First-principles data

[PBEsol] lanthanum gallium oxide (Imma): volume = 11.7 Å³ per atom [lab value: LaGaO3 (Pnma): volume 11.74 Å³/atom (diffraction)]
[PBEsol] ordered LaP0.5As0.5 (P4/mmm): bulk modulus = 75 GPa
[PBE0] Lu2OS2 (P2_1/c): theoretical band gap = 4.55 eV
[GW (G₀W₀@r2SCAN)] AgGaS2 (R-3m), +2.25% shear strain between [11-20] and [1-100]: theoretical band gap = 1.76 eV [lab value: unstrained AgGaS2 (I-42d): band gap 2.7 eV]
[TASK] AlRbS2 (C2/c): theoretical smallest direct gap = 6.027 eV
[optPBE-vdW] AlGaRh2Zr2 (P-6m2): energy of formation = -0.77 eV per atom
[rVV10] CoCuSe2 (P-4m2) (remark: not the ground state): elastic constant C12 = 13.85 GPa, elastic constant C13 = 19.18 GPa, elastic constant C33 = 39.44 GPa, elastic constant C44 = 9.44 GPa, largest spin moment on one atom = 1.555 μB, Poisson's ratio (Hill average) = 0.292
[EAM (force field)] PdPtFe4 (F-43m): volume = 12.5 Å³ per atom
[PET-OMat-S (machine-learned potential)] Ni3PtS6 (R3): volume = 15.7 Å³ per atom
[r2SCAN+D3(BJ)] PdPt5S12 (C2/m), using the Pt5PdSe12 cell parameters: theoretical band gap = 0.79 eV
[HSE06] TlHgCsCl6 (P312): energy of formation = -1.05 eV per atom
[PBEsol] ZrTaGaC (P3m1): energy of formation = -0.72 eV per atom
[r2SCANh] Nb3TeI7 (P3m1), +1.6% uniaxial deformation along [11-20], cell otherwise fixed: theoretical smallest direct gap = 1.180 eV
[optB88-vdW] C3H12AlN (R3m) (remark: doubtful): hole mass (harmonic mean over directions) = 3.679 m_e
[LDA] GeC (P21/m), at 2.5 GPa: density of states within about 0.2 eV of the Fermi level = 0.135 states/eV per atom
[HSE06] Mg2Pb3GeSn2Se8 (C2/m): lattice constant a = 14.45 Å, lattice constant b = 8.356 Å, lattice constant c = 8.380 Å, density = 6.467 g/cm³, mean distance to the nearest neighbour = 2.898 Å, β of the conventional cell = 125.1 °
[rVV10] Mn2AlB2 MAB phase (Cmmm): net moment = 0.13 μB per atom
[LDA] Fe3Mn (P4/mmm) (remark: doubtful: it includes the strain energy of another functional's geometry): energy relative to the Fm-3m order = -13.13 meV/atom
[B3LYP] AgGaO2 (P3m1): theoretical band gap = 2.36 eV [lab value: AgGaO2 (α, delafossite, R-3m): band gap 2.38 eV]
[r2SCAN] BiAs3Te6 (P2_1/m): mean distance from the Bi site to its 6 nearest neighbours = 3.130 Å
[HSE06+D3(BJ)] C6H8Br4Hg2N2 (P-1): theoretical band gap = 3.80 eV
[DD-RSH-CAM] B2PAs (I-42d), uniaxial [001] strain of +1.6%: theoretical band gap = 1.80 eV
[r2SCAN] GaZn2AgO4 (C2): volume = 12.7 Å³ per atom
[PET-MAD-S 1.6 (machine-learned potential)] MgLi2SiS4 (Aem2): shear modulus (Hill average) = 16.38 GPa, Young's modulus (Hill average) = 42.65 GPa, highest zone-centre vibration of the computed cell = 607.6 cm⁻¹, energy relative to the I-42m order = 149.5 meV/atom, Poisson's ratio (Hill average) = 0.301, longitudinal speed of sound in a polycrystal = 5.416 km/s